[PBE+D3(BJ)] InAlPAs (#160), (11-20) surface, 8.2 Å slab (remark: doubtful: it includes the strain energy of another functional's geometry): surface energy γ = 0.74 J/m2
[r²SCAN+SOC] intermetallic Ta3V (#10), neutral vanadium-on-Ta antisite (14-fold site), biaxial ε_∥ = -0.8% in (001) ({211} in cubic indices), 32 atoms/cell: density of states within about 0.4 eV of the Fermi energy = 1.345 states/eV per atom
[DFT-PBE] hexagonal WN (#187), (11-20) surface, 4.3 Å slab: density of states within about 0.2 eV of the Fermi energy = 0.674 states/eV per atom
[r²SCAN+rVV10] SnPbZrTiO6 (#160): atomic volume = 13.4 A^3/atom
[DFT-PBEsol] Heusler Ni2MnSn (Fm-3m), (110) surface, 6.3 Å film: work function φ = 4.60 eV
[DFT-PBE] ordered Ta0.5Nb0.5C (#12), (1 0 0) surface, 6.3 Å slab: density of states within about 0.2 eV of the Fermi energy = 0.402 states/eV per atom
[DFT-r2SCAN] intermetallic CoAgAl2 (#123): magnetization M = 0.15 μB/atom
[DFT-PBEsol] rhombohedral BiFeO3 (#161): maximum spin magnetic moment on a single atom = 3.610 μB; vs experimental value: ordered moment = 4.11 μB (rhombohedrally distorted perovskite, single crystal, for Fe)